Simulation summary

IrAlMo$_{6}$ (P$\bar{4}$m2, tetragonal) (periodic 2/2 multilayer) was studied in DFT-PBE, where its volume equals 15.4 Å³/atom.
SiSe$_{2}$ (Ibam, orthorhombic) was studied in MACE-MPA-0+D3(BJ) (machine-learned potential), where its volume equals 28.5 Å³/atom. Experimentally, it has a volume of 28.28 Å³/atom (diffraction).
Within PBE+D3(BJ), SnTiSe$_{4}$ (P3m1, trigonal) is found to have a density of 5.689 g/cm³, a mean distance to the nearest neighbour of 2.636 Å, a lattice constant a of 3.680 Å, a lattice constant c of 12.01 Å and a mean distance from Se to its 3 nearest neighbours of 2.637 Å.
Pt$_{2}$NiCoFe$_{4}$ (Pmmm, orthorhombic) (periodic 1/1 multilayer) was studied in DFT (LDA), where its net magnetic moment equals 1.59 μB/atom.
Al2PBr (Pmn21) was studied in PBE+D3, where its computed band gap equals 1.35 eV.
NbZrCN (P4/mmm, tetragonal) (periodic 1/1 multilayer) was studied in PET-OMat-S (machine-learned potential), where its volume equals 11.8 Å³/atom.
MoSSe (P$\bar{6}$m2, hexagonal) was studied in PET-OMAD-S+D3(BJ) (machine-learned potential), where its volume equals 17.4 Å³/atom.
Within DFT-PBEsol, InCdCuMn (P4mm, tetragonal) is found to have a density of 8.833 g/cm³, a mean distance to the nearest neighbour of 2.759 Å, a lattice constant a of 3.032 Å, a lattice constant c of 7.068 Å and a mean distance from In to its 12 nearest neighbours of 2.864 Å.
Within DFT (LDA), a sheet of VTe$_{2}$ (two stacked monolayers, same orientation, tellurium over hollow sites) is found to have a work function of 5.27 eV.
Within DFT-PBEsol, InBr (Cmcm, orthorhombic) is found to have a volume of 30.3 Å³/atom. Experimentally, it has a volume of 32.67 Å³/atom (diffraction).
Within LDA (VWN), Ni$_{2}$Pd$_{2}$CoMnFe$_{2}$ (Pmmm, orthorhombic) (periodic 1/1 multilayer) is found to have a net magnetic moment of 1.47 μB/atom.
Within WC, ZrHfCN (C2/m, monoclinic) (periodic 1/1 multilayer) is found to have a density of states within about 0.4 eV of the Fermi level of 0.235 states/eV per atom.